Relaxed structures from a DFT study of Si (Fd-3m) with O on 0.781% of the Si sites (3.9×10²⁰ cm⁻³); periodic array of neutral dopants, at the undoped r2SCAN lattice

They can include metastable forms, forms that only their symmetry keeps from distorting, and reference structures, such as a clean host or a free molecule. Many lattices were held, and may come from another functional.

A doped cell (1 O and 127 Si atoms), relaxed in r2SCAN on the undoped crystal's lattice:
128
Lattice="0 10.8887 10.8887 10.8887 0 10.8887 10.8887 10.8887 0" pbc="T T T"
Si 3.363 3.239 0.517
Si 0.619 0.647 0.685
Si 6.095 6.092 0.684
Si 8.785 8.821 0.707
Si 3.404 0.68 3.38
Si 0.687 3.398 3.385
Si 6.095 3.406 3.369
Si 3.379 6.125 3.403
Si 8.843 6.125 3.403
Si 6.095 8.844 3.436
Si 11.593 8.841 3.376
Si 8.846 11.558 3.404
Si 10.238 10.204 4.743
Si 4.757 4.774 4.753
Si 7.489 7.489 4.767
Si 12.939 12.931 4.751
Si 6.112 0.681 6.117
Si 3.403 3.41 6.118
Si 8.785 3.429 6.098
Si 0.687 6.143 6.13
Si 11.593 6.098 6.118
Si 6.095 6.158 6.122
Si 8.898 8.826 6.103
Si 14.294 8.84 6.118
Si 6.176 11.55 6.141
Si 11.585 11.568 6.116
Si 8.875 14.296 6.12
Si 3.363 9.011 6.288
Si 7.451 4.79 7.482
Si 4.755 7.535 7.5
Si 10.238 7.465 7.482
Si 7.559 10.187 7.465
Si 12.939 10.204 7.482
Si 10.233 12.933 7.483
Si 15.646 12.934 7.482
Si 12.939 15.666 7.485
Si 8.818 0.681 8.847
Si 6.112 3.411 8.847
Si 11.508 3.407 8.814
Si 3.404 6.147 8.847
Si 8.846 6.126 8.836
Si 14.293 6.102 8.847
Si 11.585 8.838 8.846
Si 17 8.839 8.847
Si 6.176 8.863 8.828
Si 8.881 11.569 8.847
Si 14.293 11.569 8.847
Si 11.585 14.3 8.848
Si 0.619 8.843 8.88
Si 6.176 14.276 8.866
Si 8.846 17.012 8.858
Si 4.874 10.354 10.062
Si 10.191 4.764 10.214
Si 7.507 7.491 10.215
Si 12.939 7.473 10.209
Si 10.233 10.205 10.211
Si 15.646 10.204 10.212
Si 12.939 12.934 10.212
Si 18.355 12.933 10.211
Si 7.559 12.952 10.229
Si 10.238 15.674 10.212
Si 15.646 15.665 10.21
Si 12.941 18.412 10.203
Si 3.445 8.966 11.45
Si 8.828 3.405 11.571
Si 6.126 6.139 11.563
Si 11.576 6.107 11.564
Si 8.875 8.843 11.574
Si 14.291 8.84 11.577
Si 6.176 11.588 11.553
Si 11.585 11.57 11.578
Si 17 11.569 11.577
Si 8.898 14.313 11.591
Si 14.294 14.299 11.577
Si 11.593 17.04 11.576
Si 12.946 4.693 12.859
Si 10.231 7.476 12.941
Si 15.645 7.475 12.941
Si 7.507 10.202 12.925
Si 12.939 10.207 12.943
Si 4.755 12.916 12.881
Si 15.646 12.932 12.943
Si 21.08 12.936 12.931
Si 7.489 15.649 12.927
Si 12.937 15.662 12.939
Si 18.364 15.66 12.937
Si 10.201 18.376 12.929
Si 15.65 18.422 12.883
Si 12.941 21.102 12.893
Si 18.34 10.204 12.957
Si 10.238 12.934 12.951
Si 8.85 6.125 14.291
Si 6.126 8.853 14.277
Si 11.576 8.852 14.309
Si 8.846 11.58 14.29
Si 14.293 11.569 14.314
Si 11.593 14.298 14.318
Si 17.014 14.286 14.306
Si 14.31 17.014 14.291
Si 7.451 12.935 15.626
Si 21.12 15.663 15.642
Si 12.937 18.366 15.643
Si 18.364 18.368 15.645
Si 15.646 21.095 15.64
Si 12.946 7.557 15.724
Si 10.191 10.203 15.652
Si 15.644 10.223 15.701
Si 12.941 12.925 15.69
Si 18.396 12.937 15.658
Si 15.65 15.605 15.7
Si 10.201 15.651 15.654
Si 8.828 8.845 17.011
Si 11.508 11.602 17.01
Si 17.014 16.999 17.019
Si 14.334 14.172 17.133
Si 10.128 12.96 18.345
Si 12.941 15.615 18.38
Si 18.396 15.647 18.368
Si 15.646 18.362 18.373
Si 21.08 18.374 18.369
Si 18.355 21.094 18.372
Si 15.762 12.784 18.521
Si 12.778 10.418 18.584
O 13.236 11.569 19.736
Si 12.778 12.721 20.887
Si 15.644 15.604 21.082
Si 18.34 18.348 21.101
Si 21.016 21.067 21.127

A doped cell (1 O and 127 Si atoms), relaxed in r2SCAN on the undoped crystal's lattice:
128
Lattice="0 10.8887 10.8887 10.8887 0 10.8887 10.8887 10.8887 0" pbc="T T T"
Si 3.416 3.303 0.591
Si 0.686 0.642 0.675
Si 6.112 6.109 0.681
Si 8.82 8.828 0.7
Si 3.395 0.673 3.403
Si 0.693 3.401 3.39
Si 6.121 3.399 3.405
Si 3.4 6.124 3.403
Si 8.838 6.116 3.412
Si 6.112 8.846 3.419
Si 11.55 8.828 3.43
Si 8.861 11.57 3.389
Si 4.759 4.762 4.766
Si 7.48 7.484 4.77
Si 10.195 10.206 4.774
Si 12.928 12.927 4.764
Si 6.123 0.677 6.127
Si 3.399 3.4 6.127
Si 8.845 3.399 6.128
Si 0.693 6.138 6.126
Si 6.121 6.123 6.128
Si 11.568 6.109 6.138
Si 8.831 8.846 6.138
Si 14.289 8.843 6.127
Si 6.131 11.618 6.119
Si 11.565 11.567 6.127
Si 8.863 14.304 6.112
Si 3.416 8.937 6.225
Si 7.484 4.762 7.491
Si 4.759 7.484 7.49
Si 10.206 7.483 7.487
Si 7.462 10.229 7.476
Si 12.929 10.207 7.486
Si 10.204 12.932 7.484
Si 15.65 12.928 7.488
Si 12.928 15.652 7.489
Si 11.659 3.303 8.834
Si 8.847 6.124 8.85
Si 14.295 6.114 8.844
Si 11.568 8.845 8.847
Si 17.012 8.843 8.849
Si 6.025 8.937 8.834
Si 8.836 11.572 8.844
Si 14.289 11.567 8.849
Si 6.131 14.298 8.798
Si 11.565 14.289 8.849
Si 8.861 17.027 8.847
Si 8.847 0.673 8.855
Si 6.123 3.401 8.85
Si 3.395 6.125 8.855
Si 0.686 8.853 8.885
O 2.983 11.149 9.267
Si 4.5 10.313 10.103
Si 10.257 4.723 10.196
Si 7.445 7.535 10.196
Si 12.936 7.483 10.203
Si 10.205 10.214 10.203
Si 15.652 10.207 10.21
Si 7.462 12.941 10.187
Si 12.929 12.93 10.21
Si 18.374 12.927 10.211
Si 10.195 15.642 10.21
Si 15.649 15.652 10.211
Si 12.907 18.347 10.232
Si 6.025 11.583 11.48
Si 8.86 3.401 11.557
Si 6.123 6.138 11.557
Si 11.577 6.117 11.562
Si 14.291 8.845 11.571
Si 3.364 8.853 11.564
Si 8.839 8.855 11.562
Si 11.568 11.569 11.571
Si 17.012 11.567 11.574
Si 8.831 14.278 11.57
Si 14.289 14.289 11.574
Si 11.55 16.987 11.589
Si 12.943 4.723 12.882
Si 10.213 7.49 12.926
Si 15.651 7.483 12.933
Si 7.445 10.221 12.882
Si 12.936 10.214 12.934
Si 18.364 10.206 12.944
Si 4.759 12.926 12.932
Si 10.206 12.929 12.933
Si 15.655 12.932 12.934
Si 21.116 12.932 12.911
Si 7.48 15.647 12.932
Si 12.929 15.642 12.944
Si 18.387 15.665 12.911
Si 10.197 18.363 12.942
Si 15.654 18.394 12.911
Si 12.907 21.073 12.958
Si 8.853 6.131 14.285
Si 6.123 8.859 14.278
Si 11.577 8.855 14.299
Si 8.847 11.566 14.292
Si 14.295 11.572 14.303
Si 11.568 14.278 14.308
Si 17.026 14.304 14.276
Si 14.292 17.027 14.278
Si 18.395 12.948 15.632
Si 15.67 15.673 15.632
Si 21.116 15.665 15.64
Si 18.387 18.394 15.64
Si 12.943 7.535 15.694
Si 10.257 10.221 15.694
Si 15.663 10.229 15.676
Si 7.484 12.926 15.654
Si 12.951 12.941 15.676
Si 10.206 15.647 15.658
Si 12.929 18.361 15.663
Si 15.649 21.094 15.653
Si 8.86 8.859 17.015
Si 14.34 14.298 17.007
Si 17.026 17.029 17.001
Si 11.659 11.583 17.113
Si 10.206 12.926 18.379
Si 15.653 12.931 18.374
Si 12.951 15.629 18.364
Si 18.395 15.673 18.357
Si 15.655 18.371 18.373
Si 21.116 18.394 18.373
Si 18.374 21.094 18.378
Si 13.035 10.313 18.639
Si 13.035 12.666 20.992
Si 15.663 15.629 21.076
Si 18.364 18.361 21.099
Si 21.069 21.073 21.121
